First-principles data

compound & space group & system & method & remark & result & lab value \\
\hline
Nb1 Se1 Te1 & - & 2D sheet & GGA-PBEsol & - & work function Φ 4.75 eV & - \\
ordered Ba$_{0.5}$Sr$_{0.5}$HfO$_3$ & P4/mmm & under biaxial strain of +0.8% in the (110) plane & RPBE & doubtful & hole conductivity effective mass (directional harmonic mean) 1.367 m₀ & - \\
Ge3 O8 Si1 & P2 & +3% uniaxial strain parallel to [100] & GGA-PBE & without LO-TO splitting & ω$_{max}$(Γ) 768 cm^-1 & - \\
chalcopyrite MgSiP2 & I-42d & -1.5% biaxial strain in the (001) plane & PBE+D3 & - & hole conductivity effective mass (directional harmonic mean) 0.337 m₀ & - \\
Rh3PtNi2Al6 & P4mm & -2.25% biaxial strain in the (001) plane, other dimensions held & AM05 & - & computed E$_{gap}$ 0.00 eV & - \\
orthorhombic magnesium silicon nitride & - & +1.6% biaxial strain parallel to (001) & PBEsol+D3 & - & computed min. direct gap 4.174 eV & MgSiN2 (Pna21): smallest direct gap = 6.35 eV (film, optical transmittance) \\
GeSiO4 & P-6m2 & - & GGA-PBEsol & - & formation enthalpy -2.22 eV per atom & - \\
rubidium fluoride (RbF) & - & 2D sheet, lattice parameters set to CsF values & HSE & - & computed E$_{gap}$ 6.31 eV & - \\
GaAlO$_3$ (gallium aluminum oxide) & R32 & - & PET-OMAD-S (machine-learned potential) & - & lowest zone-center optical phonon frequency (negative if imaginary) 187.7 cm^-1 & - \\
WMo3Se3Te5 & P3m1 & +2.25% shear strain between [1-100] and [0001] & DFT-LDA & doubtful & hole conductivity effective mass (directional harmonic mean) 2.370 m₀ & - \\
PdNi$_3$ intermetallic & C2/m & +2.4% uniaxial strain parallel to [001] & MACE-MPA-0 (machine-learned potential) & - & atomic volume 12.2 Å³ per atom & - \\
FeSnF4 & Cmmm & - & GGA-PBE & - & electron effective mass m* 0.79 m₀ & - \\
Ta$_2$NbRu$_3$ intermetallic & P4/mmm & -1% biaxial strain parallel to (001) & GGA-PBE & - & electronic density of states near the Fermi level (within about 0.2 eV) 0.794 states/eV per atom; strain energy E$_s$ 3.695 meV atom⁻¹; mean in-plane stress (negative in compression) -3.431 GPa & - \\
PtLi3Sn4 & P2/m & - & DFT-LDA & - & atomic volume 20.5 Å³ per atom & - \\
TiMoN$_2$ (titanium molybdenum nitride) & P3m1 & -2% biaxial strain parallel to (0001) & PET-OMat-S (machine-learned potential) & - & atomic volume 9.6 Å³ per atom & - \\
Al3 As2 P1 & Imm2 & - & GGA-PBE & doubtful & electron effective mass m* 0.33 m₀ & - \\
Y5Si3 & P63/mcm & -1% uniaxial strain along [0001] & DFT-LDA & - & electronic density of states near the Fermi level (within about 0.4 eV) 0.686 states/eV per atom & - \\
Nb1 Se6 Te2 W3 & Pm & -0.8% uniaxial strain parallel to [010] & WC & doubtful & electronic density of states near the Fermi level (within about 0.4 eV) 0.285 states/eV per atom & - \\
Ti$_2$GaAl intermetallic & Cmmm & under biaxial strain of +1.5% in the (100) plane, other dimensions fixed & PET-OMat-S (machine-learned potential) & - & strain energy E$_s$ 5.602 meV atom⁻¹; mean in-plane stress (negative in compression) 3.635 GPa & - \\
N2 O1 Si1 Ti1 & Cc & - & r²SCAN & - & shortest Ti–neighbor distance in the first coordination shell 1.819 Å; largest Ti–ligand distance in the first coordination shell 1.932 Å & - \\
Nb$_2$AlC MAX phase & - & -1% biaxial strain parallel to (11$\bar{2}$0) & PET-OMat-S (machine-learned potential) & - & atomic volume 14.6 Å³ per atom & - \\
MgS & F-43m & - & r²SCAN & - & computed E$_{gap}$ 4.15 eV & - \\
rocksalt hafnium nitride & - & - & GGA-PBEsol & - & crystallographic density D$_x$ 14.02 g/cm^3; nearest-neighbor distance averaged over all atoms 2.251 Å; unit-cell edge length a 4.502 Å; ⟨d$_{NN}$⟩ (Hf site, 6-fold coordination) 2.251 Å & density = 13.8 g/cm³ (NaCl type, X-ray density), a = 4.526 Å (cubic) \\
Ge1 S1 Se1 & Pc & - & r2SCAN0 & - & computed E$_{gap}$ 3.66 eV & - \\
I1 Sc1 Se2 Sn1 & I$\bar{4}$m2 & - & MACE-MPA-0 (machine-learned potential) & - & single-crystal elastic constant C44 9.79 GPa & - \\
Ba2 F6 O1 Ti1 & Cc & uniaxial [010] strain of +3%, laterally clamped & GGA-PBEsol & doubtful & electron effective mass m* 4.92 m₀ & - \\
CaMgFeH6 & F-43m & +1.5% biaxial strain in the (110) plane & GGA-PBEsol & - & strain energy E$_s$ 1.278 meV atom⁻¹; mean in-plane stress (negative in compression) 2.162 GPa & - \\
Ge1 Mg2 O5 Zn2 & R3m & - & MACE-MPA-0 (machine-learned potential) & without LO-TO splitting & ω$_{max}$(Γ) 581 cm^-1 & - \\
Hf1 O7 Si1 Y2 & Cm & -0.5% uniaxial strain parallel to [001] & DFT-LDA & - & largest Si–ligand distance in the first coordination shell 1.668 Å; strain averaged over the two transverse directions 0.160 % & - \\
In$_2$AlP$_3$ (indium aluminum phosphide) & P3m1 & - & HSE & - & computed min. direct gap 1.891 eV & - \\
tantalum pentoxide (Ta$_2$O$_5$) & Pmmn & under biaxial strain of +1% in the (100) plane, other dimensions fixed & GGA-PBE & - & hole conductivity effective mass (directional harmonic mean) 2.234 m₀ & - \\
Sc$_2$Fe$_{17}$C$_3$ (scandium iron carbide) & R$\bar{3}$m & - & revTPSS & - & electronic density of states near the Fermi level (within about 0.4 eV) 0.858 states/eV per atom; spin polarisation of the electronic states near the Fermi level -8.87 %; highest spin magnetic moment among all atomic sites 2.473 μB & - \\